First-principles data

cubic pyrochlore Y2Ge2O7 by r2SCAN with independent particles and HSE06's gap, where absorption reaches 1 per μm (remark: by direct transitions alone, 0.41 eV above the indirect gap) => absorption onset (α = 1 μm⁻¹) 5.60 eV
Cu2CoSiO5 (space group C2/m) by HSE06, on the structure from r2SCAN+U, of the electrons alone, at long wavelengths => refractive index (RI) 1.884, linear birefringence 0.130
(100) tetragonal PdIn3Sn4 surface (space group #139) by r2SCAN+rVV10 => work function Φ 4.14 eV
orthorhombic Ba2Lu2O5 (space group #46) by r2SCAN with independent particles and HSE06's gap, at 589 nm => birefringence Δn at 589 nm for a photon energy below the direct gap 0.017, refractive index n at 589 nm (below the direct band gap) 1.93
tetragonal TaNi9Sb2 (space group #123) by r2SCAN => enthalpy of formation -0.17 eV/atom
La2Te5 (space group Cmcm), (010) surface by r2SCAN+rVV10 => work function Φ 5.24 eV
(30-1) monoclinic V5C2 surface (space group #15) by r2SCAN => surface energy γ 2.96 J m-2
Li8SiO6 (space group P63cm) by r2SCAN => κph,a (300 K, r2SCAN BTE) 9.04 W/mK, r2SCAN lattice thermal conductivity κL in the b direction at 300 K from the phonon Boltzmann equation 9.04 W/mK, lattice thermal conductivity along the c axis at 300 K (BTE, r2SCAN) 7.87 W/mK, thermal-conductivity-weighted median phonon mean free path at 300 K from r2SCAN BTE calculations 31.3 nm, κL (avg., isotopically pure, 300 K, r2SCAN-BTE) 8.83 W/mK, Γ_4ph/Γ_total of heat-carrying phonons at 300 K (r2SCAN, BTE) 4.0 %
cubic CoSbS (space group #198) by HSE06 => calculated band gap 1.40 eV; vs observed: CoSbS (pararammelsbergite type, Pbca): band gap = 0.5 eV (thermal gap, from data above 600 K, resistivity vs temperature)
Ti6ZnSn (space group Pm-3) by r2SCAN => density 5.73 g/cm3, decomposition energy ΔEd (compound minus competing phases) 35 meV per atom, atomisation energy per atom 4.31 eV/atom, Fermi-level density of states 1.06 per eV per atom
tetragonal Ba3SiO5 (space group #140) by r2SCAN0 => calculated Eg (direct) 6.07 eV, density 5.83 g/cm3, decomposition energy ΔEd (compound minus competing phases) -6 meV per atom
CaCo2Mn2O8 (space group Imm2) by r2SCAN+U (remark: the magnetic order is undecided) => maximum local moment m_max 2.70 μB, magnetisation μ0M 0.49 T, energy of the lowest non-ferromagnetic order relative to the ferromagnetic state 1 meV per magnetic atom
triclinic FeS2O6 (space group #2) by r2SCAN+U => modulus of elasticity in shear 19 GPa, elastic modulus 49 GPa
orthorhombic Zn3MoN4 (space group #31) by r2SCAN, harmonic => r2SCAN wavenumber of the lowest Γ-point optical phonon (negative when imaginary) 108 cm⁻¹, highest q = 0 phonon frequency from the analytic part of the r2SCAN dynamical matrix 848 cm⁻¹, minimum r2SCAN phonon frequency at cell-doubling zone-boundary points (negative if imaginary) 73 cm⁻¹, r2SCAN most negative phonon frequency (0 if no imaginary modes) 0 cm⁻¹, ω_max (r2SCAN) 854 cm⁻¹, average phonon frequency ⟨ω⟩ calculated with r2SCAN 368 cm⁻¹
Ba2HfTiO6 (space group P4/mmm) by r2SCAN => modulus of elasticity in shear 113 GPa, elastic modulus 280 GPa
orthorhombic perovskite TbRhO3 by r2SCAN+rVV10 => modulus of elasticity in shear 80 GPa, elastic modulus 213 GPa
BiIrS (space group P213) by r2SCAN => modulus of elasticity in shear 82 GPa, elastic modulus 205 GPa
CsNO3 (space group Pmmn) by r2SCAN => V/N 17.6 Å³ per atom; vs observed: CsNO3 (P31): volume = 17.70 Å³/atom (diffraction)
monoclinic La2OS2 (space group #14) by r2SCAN => bulk elastic modulus 81 GPa
trigonal Sr3Al3Ge2SbO14 (space group #150) by r2SCAN => optical permittivity ε_opt 3.06, minimum optical phonon frequency at q = 0 62 cm⁻¹, highest Γ-point phonon frequency including LO–TO splitting 886 cm⁻¹
hexagonal Sc2Ni12P7 (space group #174) by PBEsol => V/N 11.6 Å³ per atom; vs observed: volume = 12.20 Å³/atom (295 K, diffraction)
monoclinic Sc6Te2S (space group #14) by r2SCAN => V/N 22.7 Å³ per atom
(111) orthorhombic Ba4BiInO8 surface (space group #65) by r2SCAN => surface energy γ 0.87 J m-2
CuGeF6 (space group P-1) by Boltzmann equation in r2SCAN => Wigner coherence term as a fraction of the total lattice thermal conductivity at 300 K (r2SCAN, Boltzmann transport) 7.16 %, mean relative spectral width of the phonon modes at 300 K from Boltzmann transport theory at the r²SCAN level 2.86 %